DFT results

[DFT (LDA)] baddeleyite (zirconia), Zr-site Mo (Mo_Zr), 1 in 8: calculated widest gap near the Fermi level = 2.555 eV, calculated gap between filled and empty levels = 0.000 eV [observed: undoped ZrO2 (monoclinic, P21/c): band gap 5.83 eV (direct)]
[AM05] InAl5Sb6 (space group P3m1), neutral Al interstitial (Al_i), 48-atom cell: calculated widest gap near the Fermi level = 0.205 eV, calculated gap between filled and empty levels = 0.000 eV
[r2SCAN0] SrV3O7 (space group Pmmn), O-site Cl (Cl_O) (2-fold site), 3.57% Cl: calculated widest gap near the Fermi level = 4.476 eV, calculated gap between filled and empty levels = 4.476 eV, net spin moment of the cell = 13 μB, largest spin moment on one atom = 1.599 μB
[DFT-HSE06] Li2YBiTe4 (space group P2/m): calculated widest gap near the Fermi level = 1.794 eV, calculated gap between filled and empty levels = 1.794 eV
[DFT-HSE06] Sn2CN2O (space group Pccn): calculated widest gap near the Fermi level = 2.127 eV, calculated gap between filled and empty levels = 2.127 eV
[DD-RSH-CAM] RbGeSbBr6 (space group P312), neutral Rb interstitial (Rb_i), 27-atom cell (remark: doubtful: the cell's symmetry or starting geometry may have kept it from a lower structure): calculated widest gap near the Fermi level = 2.232 eV, calculated gap between filled and empty levels = 2.232 eV, largest spin moment on one atom = 0.554 μB
[DFT-r2SCAN] MgCd2Hg2S5 (space group Imm2), neutral vacancy on the Cd sublattice (V_Cd) (site 2 of 2), 30-atom cell (remark: doubtful: the moment doesn't fit the electron count, so bands are partly filled on this k-mesh): calculated widest gap near the Fermi level = 1.069 eV, calculated gap between filled and empty levels = 0.000 eV
[DD-RSH-CAM] wadsleyite (magnesium orthosilicate): calculated widest gap near the Fermi level = 8.945 eV, calculated gap between filled and empty levels = 8.945 eV [observed: Mg2SiO4 (forsterite, Pnma): optical gap 7.5 eV (single crystal, onset of absorption, possibly excitonic, band gap may be higher, optical transmission)]
[DD-r2SCANH] Al2B5N7 (space group Cm), neutral N vacancy (site 1 of 4), 70-atom cell: calculated widest gap near the Fermi level = 1.953 eV, calculated gap between filled and empty levels = 1.567 eV, net spin moment of the cell = 1 μB, largest spin moment on one atom = 0.130 μB
[DFT-HSE06] BaSb2P (space group C2/m), Ba-site K (K_Ba), 1 in 8: calculated widest gap near the Fermi level = 0.278 eV, calculated gap between filled and empty levels = 0.000 eV
[r2SCAN+rVV10] M-type lutetium tantalate, Ta-site Ni (Ni_Ta), 1 in 4: calculated widest gap near the Fermi level = 2.406 eV, calculated gap between filled and empty levels = 0.213 eV
[DFT-r2SCAN] Sr2SnO2S2 (space group C2/m): calculated widest gap near the Fermi level = 2.911 eV, calculated gap between filled and empty levels = 2.911 eV
[r2SCAN+SOC] Sc2ZnSnN4 (space group Pm): calculated widest gap near the Fermi level = 1.202 eV, calculated gap between filled and empty levels = 1.202 eV
[DFT-HSE06] α-V2O5 (space group Pmmn), As substituting for V, 25% As (remark: doubtful: it relaxed to a cell whose proportions differ from the given one's by over 8%): calculated widest gap near the Fermi level = 2.569 eV, calculated gap between filled and empty levels = 2.569 eV [observed: undoped V2O5 (orthorhombic, Pmmn): optical gap 2.2 eV (single crystal, optical absorption edge)]
[PBE0] In3Al3PAs5 (space group R3): calculated widest gap near the Fermi level = 2.276 eV, calculated gap between filled and empty levels = 2.276 eV
[DFT-HSE06] NaBe4As3 (space group R-3m), neutral vacancy on the Be sublattice (V_Be) (4-fold site), 32-atom cell (remark: doubtful: the k-mesh, or the interpolation on it, may be too coarse): calculated widest gap near the Fermi level = 1.095 eV
[r2SCAN50] NaSr3RuO6 (space group R-3c) (remark: not the ground state): calculated widest gap near the Fermi level = 6.286 eV, calculated gap between filled and empty levels = 6.286 eV, largest spin moment on one atom = 2.097 μB
[DFT-HSE06] MgCu2P2O8 (space group P1), P-site As (As_P) (site 2 of 2), 1 in 8 (remark: doubtful): calculated widest gap near the Fermi level = 3.686 eV
[DFT-HSE06] Be3ZnTe4 (space group P-43m), B substituting for Be, 16.7% B: calculated widest gap near the Fermi level = 1.064 eV, calculated gap between filled and empty levels = 0.000 eV
[r2SCANh] Mg3CdZn2O6 (space group C222): calculated widest gap near the Fermi level = 2.923 eV, calculated gap between filled and empty levels = 2.923 eV
[DFT-HSE06] ordered GaP0.375As0.625 (space group P2), neutral P antisite on the As site (P_As) (site 2 of 3), 32-atom cell: calculated widest gap near the Fermi level = 1.886 eV, calculated gap between filled and empty levels = 1.886 eV
[DFT-HSE06] K2NaIrH6 (space group Fm-3m), Cd substituting for Ir, 1 in 4: calculated widest gap near the Fermi level = 2.585 eV, calculated gap between filled and empty levels = 0.000 eV, net spin moment of the cell = 1 μB, largest spin moment on one atom = 0.115 μB
[mBEEF] In5Ga3Te2Se6 (space group P3m1): calculated widest gap near the Fermi level = 0.395 eV, calculated gap between filled and empty levels = 0.395 eV
[DFT-HSE06] ε-iron monosilicide: calculated widest gap near the Fermi level = 1.465 eV, calculated gap between filled and empty levels = 1.465 eV [observed: band gap 0.06 eV (B20, approximate value)]
[DD-r2SCANH] PbN2S2 (space group P212121): calculated widest gap near the Fermi level = 2.079 eV, calculated gap between filled and empty levels = 2.079 eV
[HSE12s] montebrasite (LiHAlPO5): calculated widest gap near the Fermi level = 8.354 eV, calculated gap between filled and empty levels = 8.354 eV
[PBE0] Ca2In4O7N (space group Cm), close pair (remark: doubtful): calculated widest gap near the Fermi level = 2.183 eV
[DFT-HSE06] chalcopyrite cadmium germanium arsenide, Ge-site Pt (Pt_Ge), 1 in 8: calculated widest gap near the Fermi level = 0.310 eV, calculated gap between filled and empty levels = 0.000 eV [observed: undoped CdGeAs2 (I-42d): band gap 0.53 eV]
[DFT-HSE06] LiSr2AgO4 (space group P4/mmm), neutral vacancy on the O sublattice (V_O), 32-atom cell: calculated widest gap near the Fermi level = 1.259 eV, calculated gap between filled and empty levels = 1.259 eV
[DD-RSH-CAM] RbMgSb (space group P4/nmm), neutral vacancy on the Mg sublattice (V_Mg), 48-atom cell: calculated widest gap near the Fermi level = 1.251 eV, net spin moment of the cell = 2 μB, largest spin moment on one atom = 0.200 μB
[GW (G₀W₀@r2SCAN)] monoclinic barium orthotitanate, O-site H (H_O) (site 1 of 4), 1 in 16: calculated widest gap near the Fermi level = 3.510 eV, calculated gap between filled and empty levels = 2.136 eV
[GW (G₀W₀@r2SCAN)] H2FePO5 (space group C2/c), N substituting for O (next to 2 H), 10% N (remark: not the ground state): calculated widest gap near the Fermi level = 1.225 eV, calculated gap between filled and empty levels = 1.225 eV